DFT results

Crystal & Space group & Case & Theory & Remark & Result & experiment \\
\hline
Pt3AuZn2 & P4/mmm & (110) surface, 10.1 Å film & r²SCAN+SOC & doubtful & density of states within about 0.2 eV of the Fermi energy 0.322 states/eV per atom & - \\
Hf$_8$B$_5$C$_3$ & I4/mmm & - & HSE06 hybrid DFT & - & density of states within about 0.4 eV of the Fermi energy 0.332 states/eV per atom & - \\
A15 PtNb$_3$ & - & point defect Ga$_\text{Nb}$, 1-in-24 replacement & r2SCAN meta-GGA & - & substitution energy E$_{sub}$ -0.2 eV & - \\
Ag$_2$Pd$_6$Pt & C2/m & - & PET-MAD-S 1.6 (machine-learned potential) & - & G$_{Hill}$ 46.45 GPa; VRH Young's modulus 126.7 GPa; Poisson's ratio ν$_H$ in the Hill approximation 0.363; v$_L$ (polycrystal) 4.159 km/s; aggregate shear-wave velocity V$_S$ 1.926 km/s; θ$_D$^el 259.3 K & - \\
DyVO4 & I41/amd & - & DFT (PBEsol) & - & cell volume per atom 13 Å^3/atom & volume = 13.42 Å³/atom (diffraction) \\
alpha-diniobium carbide & Pnma & point defect Ta$_\text{Nb}$ (site 2 of 2), 1-in-16 replacement & r2SCAN meta-GGA & - & unit-cell edge length a 10.97 Å; lattice parameter b 3.093 Å; lattice parameter c 4.974 Å; ⟨d$_{NN}$⟩ (dopant site, 3-fold coordination) 2.194 Å; volumetric strain based on volume per atom -0.117 % & - \\
AuRu$_4$Sc$_5$ & P4/mmm & (110) surface plane, slab thickness = 9.1 Å & r²SCAN+SOC & - & density of states within about 0.2 eV of the Fermi energy 0.768 states/eV per atom & - \\
ordered AlP$_{0.4}$As$_{0.6}$ & C2 & (100) surface plane, slab thickness = 17.7 Å & HSE06 hybrid DFT & - & theoretical energy gap 0.9 eV & - \\
TiCdCs$_2$O$_4$ & I-4 & - & DFT-LDA & - & cell volume per atom 19 Å^3/atom & - \\
ε-FeSi-type nickel monosilicide & - & - & r2SCAN meta-GGA & - & unit-cell edge length a 4.464 Å & - \\
SnNiSc & - & (100) film, thickness of about 10 Å, with substitution of the outermost Sn by In & DFT (PBEsol) & - & average nearest-neighbor distance 2.564 Å; vertical height h between the lowest and highest atoms 10.10 Å; shortest interatomic distance between a substituted site and the remainder of the film 2.538 Å & - \\
Al$_5$Co$_6$Ta & Cmmm & (010) surface plane, slab thickness = 6.1 Å & r2SCAN meta-GGA & doubtful & work function φ 4.9 eV & - \\
CuCo$_2$Ru & P4/mmm & point defect Ag$_\text{Cu}$, 1-in-8 replacement & DFT (PBEsol) & - & unit-cell edge length a 3.661 Å; lattice parameter c 3.508 Å; ⟨d$_{NN}$⟩ (dopant site, 12-fold coordination) 2.606 Å; volumetric strain based on volume per atom 1.423 % & - \\
ordered Mg$_{0.2}$Cd$_{0.4}$Zn$_{0.4}$S & Cm & (010) surface plane, slab thickness = 3.9 Å & HSE06 hybrid DFT & - & electron affinity (EA) 3.2 eV & - \\
La$_8$AsTe$_4$S$_3$ & R-3m & - & DFT-LDA & - & density of states within about 0.4 eV of the Fermi energy 0.408 states/eV per atom & - \\
sodium peroxide (NaO) & P6$_3$/mmc & - & HSE06 hybrid DFT & - & unit-cell edge length a 3.698 Å; lattice parameter c 8.386 Å; mass per unit volume 2.608 g/cc; average nearest-neighbor distance 1.954 Å; shortest interatomic distance 1.515 Å & NaO (P-62m): density = 2.61 g/cm³ \\